According to HSE06, Al4NiCo5Ti2 (I4/mmm) has a volume per atom of 11.8 Å^3/atom.

At the PBEsol level, PbCoGdSi2 (Aem2) (at 7.5 GPa) shows a volume per atom of 17.3 Å^3/atom.

At the TPSS level, scotlandite (PbSO3) shows a volume per atom of 14.7 Å^3/atom. Experiment gives it a volume of 14.77 Å³/atom (diffraction).

At the r²SCAN+D3(BJ)+SOC level, AuPd2CuSn2 (P3m1) (+0.5% uniaxial strain along [1-100]) shows a volume per atom of 16.6 Å^3/atom.